rutile vanadium dioxide (P4<sub>2</sub>/mnm) was studied in DFT-PBEsol, where its magnetic moment per atom equals 0.33 μ_B/atom.

CoRhNi2Cu2 (P3m1) (1 + 1 superlattice) was studied in DFT-PBE, where its magnetic moment per atom equals 0.54 μ_B/atom.

cubic Mn<sub>3</sub>InC (Pm-3m) was studied in DFT-PBEsol, where its magnetic moment per atom equals 0.86 μ_B/atom.

A 2D slab of chromium diselenide (CrSe<sub>2</sub>) was studied in DFT-HSE06, where its magnetic moment per atom equals 0.78 μ_B/atom.

orthorhombic YMnCo (Imma) was studied in DFT-PBEsol, where its magnetic moment per atom equals 0.82 μ_B/atom.

Within DFT-PBE, CoNiCu2 (P4mm) is found to have a magnetic moment per atom of 0.53 μ_B/atom.

rhombohedral MnFePtNi (R3m) was studied in DFT-PBEsol (remark: not the ground state), where its magnetic moment per atom equals 1.73 μ_B/atom.

Within DFT-r2SCAN, trigonal ZrCrCN (P3m1) is found to have a magnetic moment per atom of 0.55 μ_B/atom.

Within DFT-PBE, a 2D slab of iron(II) iodide (FeI<sub>2</sub>) is found to have a magnetic moment per atom of 1.33 μ_B/atom.

Within RPBE, PdRuFe4 (Cmme) (2 + 2 superlattice) is found to have a magnetic moment per atom of 1.95 μ_B/atom.

orthorhombic Hf<sub>3</sub>Ta<sub>3</sub>Ti<sub>2</sub> (Pmmm) (periodic 1/1 multilayer) was studied in rSCAN, where its magnetic moment per atom equals 0.30 μ_B/atom.

Within DFT-PBEsol, orthorhombic NiIr (Pmmm) (periodic 3/3 multilayer) is found to have a magnetic moment per atom of 0.21 μ_B/atom.

orthorhombic RuFe<sub>2</sub> (Fmmm) was studied in RPBE, where its magnetic moment per atom equals 1.95 μ_B/atom.

Within DFT-PBEsol, siderite (iron carbonate) is found to have a magnetic moment per atom of 0.80 μ_B/atom.

A 2D slab of cobalt chloride (CoCl<sub>2</sub>) (bilayer, 0° twist, Cl atop Cl) was studied in DFT-PBEsol, where its magnetic moment per atom equals 1.00 μ_B/atom.

Within DFT-r2SCAN, trigonal MnFeCo<sub>4</sub>Ni<sub>2</sub> (P3m1) (periodic 1/1 multilayer) is found to have a magnetic moment per atom of 1.80 μ_B/atom.

Within DFT (LDA), tetragonal ordered MnCuCdAl<sub>0.5</sub>In<sub>0.5</sub> (P4mm) (periodic 2/2 multilayer) (remark: doubtful: differences from other cells or methods may come from unequal k-meshes, smearings or other settings) is found to have a magnetic moment per atom of 0.69 μ_B/atom.

A sheet of VTe2 (two layers, turned 180°, Te over Te) was studied in WC, where its magnetic moment per atom equals 0.33 μ_B/atom.

As measured, Fe0.3333Co0.3333Ni0.3333 (alloy, Fm-3m) has a saturation moment per atom of 1.7 μB (5 K, SQUID magnetometry). Within DFT (LDA), tetragonal FeCoNi (I4mm) is found to have a magnetic moment per atom of 1.65 μ_B/atom.

monoclinic CoPtAl<sub>2</sub> (P2<sub>1</sub>) was studied in LAK, where its magnetic moment per atom equals 0.27 μ_B/atom.

hexagonal MgVAsP (P-6m2) (periodic 2/2 multilayer) was studied in DFT-PBE, where its magnetic moment per atom equals 0.17 μ_B/atom.

orthorhombic MnFeW<sub>2</sub>Si<sub>4</sub> (Pmm2) (periodic 1/1 multilayer) was studied in RPBE, where its magnetic moment per atom equals 0.22 μ_B/atom.

cubic ZrAlFe<sub>4</sub> (F-43m) (periodic 1/1 multilayer) was studied in DFT-PBE, where its magnetic moment per atom equals 0.99 μ_B/atom.

orthorhombic Y<sub>2</sub>MnNiCo<sub>2</sub> (Pmma) (periodic 1/1 multilayer) was studied in DFT-PBE, where its magnetic moment per atom equals 0.51 μ_B/atom.

Cs2V2I3Br3 (P-3m1) (2 + 2 superlattice) was studied in DFT-r2SCAN (remark: not the ground state), where its magnetic moment per atom equals 0.60 μ_B/atom.

Within DFT-r2SCAN, trigonal gadolinium scandate (GdScO<sub>3</sub>) (P3m1) (periodic 1/1 multilayer) is found to have a magnetic moment per atom of 1.40 μ_B/atom.

Within DFT-r2SCAN, hexagonal V<sub>3</sub>Mn<sub>3</sub>Sn<sub>2</sub> (P-6m2) (remark: doubtful) is found to have a magnetic moment per atom of 0.71 μ_B/atom.

TiWCo4 (F-43m) was studied in DFT-r2SCAN, where its magnetic moment per atom equals 1.10 μ_B/atom.

Within PBEsol+U, a 2D slab of NiClBr (2L, θ = 180°, Cl atop Br) is found to have a magnetic moment per atom of 0.67 μ_B/atom.

Within PW91, hexagonal Mg<sub>2</sub>ZnCuO<sub>4</sub> (P-6m2) (periodic 1/1 multilayer) is found to have a magnetic moment per atom of 0.12 μ_B/atom.

Within DFT-PBE, Fe2CoPt3Rh2 (Pmm2) is found to have a magnetic moment per atom of 1.18 μ_B/atom.

cubic ZnCCo<sub>3</sub> (Pm-3m) was studied in DFT-r2SCAN, where its magnetic moment per atom equals 0.83 μ_B/atom.